Q: What does LDA give for 2H-I2Pb (-2.25% (0001) biaxial strain)?
A: The calculated Eg^dir is 1.923 eV.
When unstrained I2Pb (P-3m1) is measured, the band gap is 2.32 eV (298 K, direct).

Task: estimate the PBEsol result for VN (Fm-3m) (at 9 GPa).
Answer: cell volume per atom 8 Å³/atom
Experimentally, VN (Fm-3m) at ambient pressure has a volume of 8.82 Å³/atom (293 K, diffraction).

Task: estimate the WC result for AlLa2O6Sc (#123) (under an applied pressure of 5 GPa).
Answer: calculated Eg^dir 2.845 eV

Q: What does PET-OMat-S (machine-learned potential) give for Al2AsSb (#156) (uniaxial [1-100] strain of +4.5%)?
A: The lowest q = 0 optical phonon frequency ν_opt (minus sign if imaginary) is 56.42 cm-1.

Q: What does PET-OMat-S (machine-learned potential) give for Hf2Nb2CN3 (Pm) (+0.75% biaxial strain in the (001) plane)?
A: The cell volume per atom is 12 Å³/atom.

Task: estimate the PW91 result for O4SiTi (#3) (remark: doubtful: it includes the strain energy of another functional's geometry).
Answer: ΔEf -2.9 eV per atom

Q: What does PBE+D3(BJ) give for CdO2Sn (#11)?
A: The calculated energy gap is 0.5 eV.

Q: What does SevenNet-l3i5 (machine-learned potential) give for Ba3Nb2O9Sn (#65)?
A: The ΔEf is -2.6 eV per atom.

Task: estimate the revPBE+D3 result for hawleyite (CdS) (uniaxial [111] strain of +1.5%).
Answer: cell volume per atom 25 Å³/atom
In experiments on unstrained CdS (F-43m), the volume is 24.81 Å³/atom (diffraction).

Q: What does PET-OMat-S (machine-learned potential) give for K6Te4Zn (#186)?
A: The G_VRH is 7.04 GPa, the Young's modulus E in the Hill approximation is 18.30 GPa, the c11 is 27.37 GPa, the c12 is 11.65 GPa, the c13 is 10.94 GPa and the c33 is 18.59 GPa.

Task: estimate the PBEsol result for AgAlCu (#44) (under an applied pressure of 3 GPa).
Answer: cell volume per atom 14 Å³/atom

Task: estimate the PBE result for TiTaAl2 (P3m1) (-2.4% biaxial strain in the (0001) plane).
Answer: strain along the (0001) plane normal 1.442 %

Q: What does PET-OMat-S (machine-learned potential) give for Cu5Ni (#123) (uniaxial [100] strain of -0.5%)?
A: The cell volume per atom is 12 Å³/atom.

Task: estimate the LAK result for MoReS8W2 (#156) (remark: doubtful: it includes the strain energy of another functional's geometry).
Answer: ΔEf -0.7 eV per atom

Q: What does MACE-MPA-0 (machine-learned potential) give for W5Co2MnNi2 (P4/mmm) (remark: without LO-TO splitting)?
A: The highest optical phonon frequency at Γ is 221 cm-1.

Q: What does PBE0 give for O4ScTa (#4) (uniaxial [100] strain of +1%)?
A: The calculated Eg^dir is 5.432 eV.

Q: What does PBEsol give for Ge3Si (#156) (under biaxial strain of -2.25% in the (0001) plane, other dimensions fixed) (remark: doubtful)?
A: The strain energy is 14.74 meV per atom.

Q: What does PBEsol give for GeN4Pb2Zr (#8) (-1% (100) biaxial strain)?
A: The cell volume per atom is 16 Å³/atom.

Q: What does PBE give for Mg2O3Zn (#12) (+1.5% (001) biaxial strain)?
A: The directional harmonic mean hole mass ⟨1/mh*⟩⁻¹ is 1.905 mₑ, the strain energy is 4.290 meV per atom and the avg. in-plane stress (+ = tension) is 4.852 GPa.

Task: estimate the rev-vdW-DF2 result for SSe3W2 (#8) (+0.8% (001) biaxial strain).
Answer: cell volume per atom 20 Å³/atom

Q: What does vdW-DF-cx give for trigonal Se (-1.2% (10-10) biaxial strain)?
A: The cell volume per atom is 24 Å³/atom.
As measured, unstrained Se (P3221) has a volume of 27.10 Å³/atom (diffraction).

Task: estimate the r²SCAN+D3(BJ) result for CdHgS2 (#115).
Answer: cell volume per atom 25 Å³/atom

Q: What does PBEsol give for AlN2Sc (#123)?
A: The calculated energy gap is 0.6 eV.

Q: What does SevenNet-l3i5 (machine-learned potential) give for Cu2HgSnSe4 (I-4) (+2% biaxial strain in the (001) plane)?
A: The cell volume per atom is 26 Å³/atom.
In experiments on unstrained Cu2HgSnSe4 (I-42m), the volume is 24.25 Å³/atom (diffraction).